DFT results

Calculations on Ba2ZrTiO6 (space group R-3m) (on the lattice of Pb2ZrTiO6) with DFT-PBE yield a theoretical smallest direct gap of 2.414 eV.
Calculations on HfTiN₂ (space group No. 187) (uniaxially strained by +1% along [11̄00]) with DFT-PBEsol yield a density of states within about 0.2 eV of the Fermi level of 0.264 states/eV per atom, an energy relative to the unstrained cell of 1.406 meV/atom and a uniaxial stress, positive in tension of 4.730 GPa.
With DFT-PBE, we obtain for spinel ZnIn₂O₄ (space group No. 227) (uniaxially strained by -1% along [111]) an energy relative to the unstrained cell of 0.822 meV/atom and a uniaxial stress, positive in tension of -1.756 GPa.
When SnO2 (tetragonal, P42/mnm) at ambient pressure is measured, the density is 6.9 g/cm³. Calculations on SnO₂ (space group No. 137) (external pressure of 2 GPa) with DFT-PBE yield a lattice constant a of 3.587 Å, a lattice constant c of 5.469 Å, a density of 7.112 g/cm³, a mean distance to the nearest neighbour of 2.048 Å and a mean distance from the Sn site to its 4 nearest neighbours of 2.048 Å.
Calculations on tetragonal SrRuO₃ (space group No. 140) (biaxially strained by -2.4% in the (001) plane) with MACE-MPA-0 (machine-learned potential) yield an energy relative to the unstrained cell of 8.239 meV/atom and a mean in-plane stress, positive in tension of -4.557 GPa.
With DFT-PBEsol, we obtain for BeCd₂HgSe₄ (space group No. 6) (remark: doubtful: it includes the strain energy of another functional's geometry) a formation energy of -0.47 eV/atom.
Calculations on TiMo₃Se₄Te₄ (space group No. 156) with vdW-DF2 yield a theoretical band gap of 0.00 eV.
In experiments on unstrained FeSi (cubic, P213), the highest zone-centre phonon is 466 cm⁻¹ (single crystal, 20 K, infrared reflectivity with Kramers-Kronig analysis). With SevenNet-l3i5 (machine-learned potential), we obtain for epsilon-FeSi (space group No. 198) (biaxially strained by +1.6% in the (001) plane) (remark: without LO-TO splitting) a highest zone-center phonon of 383 cm-1.